DFT results

ordered Sn₃Sb₀.₅As₃.₅ in R3̄ by r²SCAN → total magnetic moment per atom 0.00 μB/atom
Ba₂Zn₅O₇ in Cmc2₁ by r²SCAN → e_33,max 2.69 C m⁻², largest d_33 over all crystal orientations 71.0 pC/N, piezoelectric voltage coefficient g_33 along the direction of its maximum 219.2 mV m/N, largest shear piezoelectric strain constant 76.5 pC/N, piezoelectric d coefficient for hydrostatic loading 34.4 pC/N, maximum thickness-extensional electromechanical coupling k_t² 41.2 %
AuAlTe2 in I-42d by HSE06+D3 → high-frequency dielectric constant 9.22, wavenumber of the lowest optical phonon at the Γ point 21 cm⁻¹, highest zone-centre phonon wavenumber with the longitudinal-optical (LO) correction 346 cm⁻¹
Cs₂Zn₂As₂Cl in I4/mmm, (116) surface by r²SCAN → surface energy 0.28 J/m²
FeCo₄Ni₃ in R3̄m by r²SCAN → cell volume per atom 10.8 Å³ per atom
TlZn₂AuTe₄ in I4̄2m, (110) surface by r²SCAN → surface energy 0.24 J/m²
Li₂Pd₂H₃ in P4/mmm by GGA-PBEsol → E_f -0.41 eV/atom
AlGe₂Si₂As in Pmn2₁ by r²SCAN+rVV10 → ρ_calc 3.86 g cm⁻³, formation energy with respect to competing phases 31 meV per atom
Tl₃BiO₃ in P2₁3 by r²SCAN → cell volume per atom 24.4 Å³ per atom
FeRh3O6 in R3 by r²SCAN+U → E_f -1.14 eV/atom
TlRaO3 in I4/mcm by r²SCAN → shear modulus of elasticity 43 GPa, Young's modulus E 112 GPa
Sc₄N₃ in C2/c by r²SCAN → K_0 159 GPa
Zn2SnAs2I2 in P-4m2, (001) surface by r²SCAN+rVV10 → surface energy 0.11 J/m²
PbSn2GeTe4 in Pm by strained cells' levels (r²SCAN, without spin-orbit coupling) → CBM deformation potential E_def 4.1 eV
SbS2 in C2/m by r²SCAN+rVV10 (remark: without LO-TO splitting) → highest Γ-point phonon frequency 482 cm⁻¹
PtPSCl in Pc by r²SCAN → calculated band gap 2.61 eV
TlBO₂ in R3̄c by r²SCAN → total magnetic moment per atom 0.00 μB/atom
HgBe₄TeSe₃ in P3m1, temperature: 300 by r²SCAN → LTC in the direction of easiest heat flow at 300 K from the phonon Boltzmann equation at the r2SCAN level 18.87 W/(m·K), direction-averaged phonon thermal conductivity of the isotopically pure crystal at 300 K from the Boltzmann transport equation with r2SCAN 16.49 W/(m·K), four-phonon scattering rate of heat-carrying phonons normalized to their total rate at 300 K (Boltzmann equation, r2SCAN functional) 11.2 %, phonon mean free path at 50% cumulative lattice thermal conductivity at 300 K (BTE, r2SCAN) 40.4 nm, κ_lat along the a axis at 300 K from the phonon Boltzmann equation in r2SCAN 18.87 W/(m·K), r2SCAN lattice thermal conductivity κ_L in the b direction at 300 K from the phonon Boltzmann equation 18.87 W/(m·K)
Ra₃Bi₄O₁₂ in P4/mmm by r²SCAN → total magnetic moment per atom 0.00 μB/atom
YCuZnAsP in P3m1, temperature: 900, bands: hse06, carriers: electrons, doping: 19 by phonons at Γ and the response to a field (r²SCAN) → static dielectric constant used in AMSET 26.8, effective polar phonon energy 31 meV
YbBO₃ in C2/c by r²SCAN → ρ_calc 7.32 g cm⁻³, formation energy with respect to competing phases -58 meV per atom, atomisation energy per atom 6.50 eV/atom
Na2N in Imm2 by rev-vdW-DF2 → total magnetic moment per atom 0.00 μB/atom
FeAlB₂O₆ in P312, temperature: 300, grain: 20 by Boltzmann equation in PET-OMat, on a structure that the potential relaxed and DFT didn't → mean lattice thermal conductivity κ_L at 300 K (BTE, machine learning potential) 14.22 W/(m·K), lattice thermal conductivity (LTC) along the highest-LTC direction, MLFF-based BTE, 300 K 14.23 W/(m·K), lowest principal lattice thermal conductivity (LTC) at 300 K from a phonon BTE calculation with a machine learning potential (MLP) 14.20 W/(m·K), κ_L,max/κ_L,min at 300 K (MLIP, BTE) 1.00, isotropic average of κ_l at 300 K in the absence of isotopic disorder (MLFF-based Boltzmann transport calculation) 14.42 W/(m·K), phonon ⟨Γ/ω⟩ at 300 K (MLIP, BTE) 1.06 %
IrO₂ in P4₂/mnm by r²SCAN → shear modulus of elasticity 109 GPa, Young's modulus E 290 GPa
rhombohedral LaCuO₃, gap: G0W0, wavelength: 365, period: 100, width: 30, height: 150 by r²SCAN+U with the gap of VASP's G0W0@r²SCAN, with independent particles → thin-film refractive index (n) at λ = 365 nm 1.42, film extinction coefficient at 365 nm 1.55
Bi₃S₄ in R3̄m by r²SCAN → current spin polarization P (majority minus minority) 0.00 %, smallest unscreened plasma frequency for any polarisation direction 0.69 eV, maximum plasma frequency over all directions 3.47 eV, ρλ product 33.6 10⁻¹⁶ Ω m², best-axis resistivity scaling figure of merit ρ_0 × λ 23.0 10⁻¹⁶ Ω m², worst-axis ρλ product 427.4 10⁻¹⁶ Ω m²
Na₂LiP₇ in P1̄, temperature: 300 by r²SCAN → LTC in the direction of easiest heat flow at 300 K from the phonon Boltzmann equation at the r2SCAN level 0.85 W/(m·K), direction-averaged phonon thermal conductivity of the isotopically pure crystal at 300 K from the Boltzmann transport equation with r2SCAN 0.68 W/(m·K), four-phonon scattering rate of heat-carrying phonons normalized to their total rate at 300 K (Boltzmann equation, r2SCAN functional) 14.0 %, phonon mean free path at 50% cumulative lattice thermal conductivity at 300 K (BTE, r2SCAN) 14.8 nm, κ_lat along the a axis at 300 K from the phonon Boltzmann equation in r2SCAN 0.80 W/(m·K), r2SCAN lattice thermal conductivity κ_L in the b direction at 300 K from the phonon Boltzmann equation 0.72 W/(m·K)
antifluorite Li2Te in Fm-3m, (110) surface by r²SCAN+rVV10 → surface energy 0.44 J/m²
RbAgCu₂Cl₄ in I222 by HSEsol → high-frequency dielectric constant 3.03, wavenumber of the lowest optical phonon at the Γ point 37 cm⁻¹, highest zone-centre phonon wavenumber with the longitudinal-optical (LO) correction 394 cm⁻¹
GeO₂ in Pmn2₁, temperature: 300 by Boltzmann equation in PET-MAD, on a structure that the potential relaxed and DFT didn't → mean lattice thermal conductivity κ_L at 300 K (BTE, machine learning potential) 23.15 W/(m·K), lattice thermal conductivity (LTC) along the highest-LTC direction, MLFF-based BTE, 300 K 35.15 W/(m·K), lowest principal lattice thermal conductivity (LTC) at 300 K from a phonon BTE calculation with a machine learning potential (MLP) 13.55 W/(m·K), κ_L,max/κ_L,min at 300 K (MLIP, BTE) 2.59, isotropic average of κ_l at 300 K in the absence of isotopic disorder (MLFF-based Boltzmann transport calculation) 24.25 W/(m·K), phonon ⟨Γ/ω⟩ at 300 K (MLIP, BTE) 0.90 %; vs measured: GeO2 (P42/mnm): thermal conductivity = 52.9 W/(m K) (film, 1100 nm, along c, 300 K, time-domain thermoreflectance)
PdF2-type NiF₂, (201) surface by r²SCAN → surface energy 0.98 J/m²
GePoO₄ in I4₁/a, temperature: 900, bands: hse06, carriers: electrons, doping: 19 by strained cells' stresses (r²SCAN) → input longitudinal modulus for the AMSET calculation 286 GPa